Calculated properties

NaCuHg (#187) by RPBE (remark: doubtful: it relaxed to a cell whose proportions differ from the given one's by over 8%; without LO-TO splitting) -> highest zone-center phonon 207 cm⁻¹
rock-salt chromium(III) nitride by DFT (PBE) (remark: not the ground state; doubtful; without LO-TO splitting) -> highest zone-center phonon 214 cm⁻¹; vs lab value: CrN (Fm-3m): highest zone-centre phonon 403 cm⁻¹ (film, 300 K, far-infrared ellipsometry)
ordered InP<sub>0.5</sub>As<sub>0.5</sub> (#115), (110) in-plane biaxial strain of +2%, no out-of-plane cell relaxation by DFT (PBE) (remark: without LO-TO splitting) -> highest zone-center phonon 264 cm⁻¹
rutile hafnium(IV) oxide by MACE-MPA-0 (machine-learned potential) (remark: without LO-TO splitting) -> highest zone-center phonon 749 cm⁻¹; vs lab value: HfO2 (monoclinic, P21/c): highest zone-centre phonon 774 cm⁻¹ (highest Raman-active mode, Raman spectroscopy)
ordered GaP<sub>0.75</sub>Sb<sub>0.25</sub> (#38) by MACE-MPA-0 (machine-learned potential) (remark: without LO-TO splitting) -> highest zone-center phonon 342 cm⁻¹
marcasite-type RuP2 (Pnnm), +3% biaxial strain in the (100) plane by DFT (PBEsol) (remark: without LO-TO splitting) -> highest zone-center phonon 482 cm⁻¹
alpha-elemental tin by DFT (PBE) (remark: without LO-TO splitting) -> highest zone-center phonon 173 cm⁻¹; vs lab value: Sn (alpha-Sn, diamond structure, Fd-3m): highest zone-centre phonon 197 cm⁻¹ (film, Raman spectroscopy)
SrSn<sub>2</sub>As<sub>2</sub> (#166), biaxially strained by +1.6% in the (0001) plane by MACE-MPA-0 (machine-learned potential) (remark: without LO-TO splitting) -> highest zone-center phonon 171 cm⁻¹